RbNbO(SO4)2 (Pnma): calculated and measured properties

### Volume
| source | value | notes |
|---|---|---|
| r2SCAN | 15.15 Å³/atom | calculated |
| lab | 14.99 Å³/atom | diffraction |
| lab | 14.74 Å³/atom | diffraction |